Formula  Space group  System  Functional  Remark  Result  experimental value
MgLi  #221  with the lattice vectors of MgAg  r2SCAN meta-GGA  -  near-Fermi-level density of states (DOS, window half-width ≈ 0.2 eV) 0.370 states/eV per atom; ⟨vF⟩ 9.989 10⁵ m/s  -
HfNb2N3  I4/mmm  +2% uniaxial strain along [001]  rSCAN  -  near-Fermi-level density of states (DOS, window half-width ≈ 0.2 eV) 0.332 states/eV per atom  -
NiAs-type MoN  P63/mmc  +1.5% uniaxial strain along [0001]  DFT-LDA  -  near-Fermi-level density of states (DOS, window half-width ≈ 0.2 eV) 0.479 states/eV per atom; ⟨vF⟩ 7.058 10⁵ m/s; uniaxial stress (+ tensile, − compressive) 10.93 GPa  -
Ni₅AgSn₂  #38  at 5 gigapascals  DFT (PBE)  -  near-Fermi-level density of states (DOS, window half-width ≈ 0.2 eV) 0.585 states/eV per atom  -
PdCuTi4  P4/mmm  on the lattice of PdCuAl4  DFT (PBE)  doubtful  near-Fermi-level density of states (DOS, window half-width ≈ 0.2 eV) 1.640 states/eV per atom  -
TaNbCo₆  #123  +1.2% biaxial strain parallel to (100)  DFT (PBE)  -  near-Fermi-level density of states (DOS, window half-width ≈ 0.2 eV) 1.055 states/eV per atom; total energy per atom referenced to zero strain 3.884 meV atom⁻¹; mean in-plane stress (negative in compression) 4.326 GPa  -
LaB2  I4/mmm  -  DFT (PBEsol)  -  near-Fermi-level density of states (DOS, window half-width ≈ 0.2 eV) 0.530 states/eV per atom; ⟨vF⟩ 5.583 10⁵ m/s  -
CaCuP  #194  -  r²SCAN+D4  -  near-Fermi-level density of states (DOS, window half-width ≈ 0.2 eV) 0.097 states/eV per atom  -
TaC  #189  -  r2SCAN meta-GGA  -  near-Fermi-level density of states (DOS, window half-width ≈ 0.2 eV) 0.540 states/eV per atom  -
TlCuI₃  #194  -  DFT (PBEsol)  -  near-Fermi-level density of states (DOS, window half-width ≈ 0.2 eV) 0.621 states/eV per atom  -
TiTe2  -  sheet  r2SCAN meta-GGA  doubtful  near-Fermi-level density of states (DOS, window half-width ≈ 0.2 eV) 0.372 states/eV per atom  -
WP2  C2/m  -2.4% uniaxial strain along [001]  DFT-LDA  -  near-Fermi-level density of states (DOS, window half-width ≈ 0.2 eV) 0.293 states/eV per atom; total energy per atom referenced to zero strain 8.371 meV atom⁻¹; uniaxial stress (+ tensile, − compressive) -7.337 GPa  -
BiFeO₃  #161  -  DFT-LDA  not the ground state  near-Fermi-level density of states (DOS, window half-width ≈ 0.2 eV) 0.588 states/eV per atom; spin polarization near the Fermi level -52.47 %; highest spin magnetic moment among all atomic sites 3.044 μ_B  ordered moment = 3.9 μB (for Fe, give or take 0.2, including the spin that spreads onto neighbouring oxygen, at 5 K, by inelastic neutron scattering, on a single crystal)
ZrSnSe₄  -  isolated sheet  DFT-LDA  -  near-Fermi-level density of states (DOS, window half-width ≈ 0.2 eV) 0.227 states/eV per atom  -
NbSe₂  -  isolated sheet, +2.4% in-plane biaxial strain  GFN1-xTB (tight binding)  -  near-Fermi-level density of states (DOS, window half-width ≈ 0.2 eV) 1.609 states/eV per atom; total energy per atom referenced to zero strain 6.027 meV atom⁻¹; average in-plane stress σ2D (+ tensile, − compressive) 1.298 N/m  -
LaScSi  #139  with the lattice vectors of LaScGe  DFT-LDA  -  near-Fermi-level density of states (DOS, window half-width ≈ 0.2 eV) 1.283 states/eV per atom  -
NbSnS4  -  sheet  DFT (PBEsol)  -  near-Fermi-level density of states (DOS, window half-width ≈ 0.2 eV) 0.495 states/eV per atom  -
Cr₄AlSnC₂  #187  (0001) biaxial strain, ε∥ = +2.4%, ε⊥ = 0  revTPSS  doubtful  near-Fermi-level density of states (DOS, window half-width ≈ 0.2 eV) 0.841 states/eV per atom; spin polarization near the Fermi level 25.32 %; highest spin magnetic moment among all atomic sites 1.409 μ_B  -
PbSnO₂S  #107  -  PBE+D3(BJ)  -  near-Fermi-level density of states (DOS, window half-width ≈ 0.2 eV) 0.378 states/eV per atom  -
PdPb₂  #140  -  r2SCAN meta-GGA  -  near-Fermi-level density of states (DOS, window half-width ≈ 0.2 eV) 0.484 states/eV per atom  -
AgLiCuS₂  #119  at 8 gigapascals  PBEsol+D3(BJ)  -  near-Fermi-level density of states (DOS, window half-width ≈ 0.2 eV) 0.512 states/eV per atom  -
Mg3Sc  Pm-3m  -  r²SCAN+rVV10  -  near-Fermi-level density of states (DOS, window half-width ≈ 0.2 eV) 0.814 states/eV per atom; ⟨vF⟩ 4.783 10⁵ m/s; VRH shear modulus G 14.90 GPa; E_Hill 40.34 GPa; C11 46.27 GPa; C12 45.94 GPa  -
HfTi₂Si₃  #65  at 4 gigapascals  DFT (PBEsol)  doubtful  near-Fermi-level density of states (DOS, window half-width ≈ 0.2 eV) 0.496 states/eV per atom  -
BaAl₂  #227  -  r2SCAN meta-GGA  doubtful  near-Fermi-level density of states (DOS, window half-width ≈ 0.2 eV) 0.444 states/eV per atom  -
TiTa₂NbC₄  #160  +1% biaxial strain parallel to (0001)  DFT (PBEsol)  -  near-Fermi-level density of states (DOS, window half-width ≈ 0.2 eV) 0.320 states/eV per atom; total energy per atom referenced to zero strain 4.163 meV atom⁻¹; mean in-plane stress (negative in compression) 6.186 GPa  -
MoGeSi  #63  +1% biaxial strain parallel to (010)  DFT-LDA  doubtful  near-Fermi-level density of states (DOS, window half-width ≈ 0.2 eV) 0.147 states/eV per atom  -
Hf3Zr2C2N3  Cm  +3% biaxial strain in the (100) plane, other dimensions held  LAK  -  near-Fermi-level density of states (DOS, window half-width ≈ 0.2 eV) 0.238 states/eV per atom  -
PdAuSn8  C222  -1% biaxial strain in the (001) plane  DFT (PBEsol)  -  near-Fermi-level density of states (DOS, window half-width ≈ 0.2 eV) 0.398 states/eV per atom  -
SnCd₃S₄  #6  with the lattice vectors of SnGe₃S₄  DFT-LDA  -  near-Fermi-level density of states (DOS, window half-width ≈ 0.2 eV) 0.104 states/eV per atom  -
Zr2Ti3N5  R-3m  +0.5% biaxial strain in the (0001) plane  PW91  -  near-Fermi-level density of states (DOS, window half-width ≈ 0.2 eV) 0.412 states/eV per atom  -
ZrTiN₂  #187  -0.75% biaxial strain parallel to (0001)  DFT (PBEsol)  -  near-Fermi-level density of states (DOS, window half-width ≈ 0.2 eV) 0.284 states/eV per atom; total energy per atom referenced to zero strain 2.486 meV atom⁻¹; mean in-plane stress (negative in compression) -4.614 GPa  -
Au2AgSn  Amm2  +4.5% uniaxial strain along [001]  DFT (PBE)  -  near-Fermi-level density of states (DOS, window half-width ≈ 0.2 eV) 0.278 states/eV per atom  -